optB88-vdW predicts that Si1 Sn1 [#216] has a Hill shear modulus of 37.44 GPa, a Hill Young's modulus EH of 90.49 GPa, a relative energy vs. the R-3m polymorph of -90.08 meV/atom, a VRH Poisson's ratio of 0.208 and a Vickers hardness (empirical model) of 5.654 GPa.
HSEsol predicts that As2 Ga4 P1 Sb1 [#111] ((001) plane strained biaxially by +3%) (remark: doubtful: the step to a band edge, which was taken from another method's bands, may not hold here) has a calculated bandgap energy of 0.00 eV.
PBEsol predicts that TlCdCl3 [Pm-3m] has a calculated bandgap energy of 1.73 eV.
optB88-vdW gives Cu2NiSb [Fm-3m] a N(E) within ~0.2 eV of EF of 0.386 states/eV per atom and an average Fermi velocity of 6.037 10⁵ m/s.
r2SCAN predicts that marcasite FeS2 [Pnnm] (+1.5% biaxial strain in the (001) plane) has a volume per atom of 13.8 Å3/atom. In experiments on unstrained FeS2 (Pnnm), the volume is 13.61 Å³/atom (diffraction).
GFN1-xTB (tight binding) gives B1 lead(II) selenide (+1.6% biaxial strain in (110), no Poisson relaxation) a ΔE vs. the undeformed cell of 9.126 meV/atom and a mean in-plane stress σ∥ (positive = tensile) of 3.376 GPa.
r2SCAN gives Al5B2P7 [R3m] a harmonic average of the effective mass of holes over crystal directions of 0.357 m₀.
PBEsol predicts that baddeleyite-type titania [#14] has a me* of 1.83 m₀. Experiment gives TiO2 (anatase, I41/amd) an electron mass of 1 m_e (approximate).
AM05 gives Bi2 Mg1 O6 Ti1 [#146] a me* of 0.81 m₀.
PBE predicts that Li1 Na1 Nb2 O6 [#146] ((11-20) plane strained biaxially by -0.8%) has a harmonic average of the effective mass of holes over crystal directions of 3.259 m₀, a ΔE vs. the undeformed cell of 0.992 meV/atom and a mean in-plane stress σ∥ (positive = tensile) of -1.544 GPa.
PBEsol predicts that Bi1 Hf1 Na1 O6 Ti1 [#216] has a volume per atom of 12.4 Å3/atom.
PBE+D4 predicts that LiPF6 (lithium hexafluorophosphate) [#148] ((0001) plane strained biaxially by +2%) has a volume per atom of 11.4 Å3/atom.
r²SCAN+D3(BJ) predicts that Al1 As2 Ga3 P2 [#24] (remark: doubtful: it includes the strain energy of another functional's geometry) has an E − E(Pmm2 ordering) of 0.427 meV/atom.
r2SCAN gives Ge1 Si2 [#12] a harmonic average of the effective mass of holes over crystal directions of 0.203 m₀.
PBEsol predicts that Ge5 N8 Si1 [#6] ((100) plane strained biaxially by -1%) has a largest N–ligand distance in the first coordination shell of 1.868 Å and a perpendicular strain ε⊥ along the (100) normal of 0.843 %.
PBEsol predicts that Al3 N7 Sc4 [#160] has an energy per atom referenced to the R-3m-ordered phase with 29% unlike pairs of 0.068 meV/atom.